Benchmark for RbCuO (I4/mmm)

Lattice constant a: calculated: r²SCAN 9.476 Å; GGA-PBEsol 9.381 Å | experiment: 9.541 Å (diffraction)
Lattice constant c: calculated: GGA-PBEsol 5.77 Å; r²SCAN 5.822 Å | experiment: 5.812 Å (diffraction)
Volume: calculated: r²SCAN 21.79 Å³/atom; SevenNet-l3i5 (machine-learned potential) 22.56 Å³/atom; PW91 22.74 Å³/atom; GGA-PBE 22.84 Å³/atom; r2SCAN+D3(BJ) 21.26 Å³/atom; r2SCAN+rVV10 21.23 Å³/atom; PBEsol+U 21.04 Å³/atom; MACE-MPA-0 (machine-learned potential) 22.95 Å³/atom; rev-vdW-DF2 21.83 Å³/atom; GGA-PBEsol 21.33 Å³/atom; PBE+D3(BJ) 21.74 Å³/atom; SevenNet-0+D3(BJ) (machine-learned potential) 21.44 Å³/atom; HSE 22.34 Å³/atom; r2SCAN+D3(BJ)-ATM 21.38 Å³/atom | experiment: 22.04 Å³/atom (diffraction)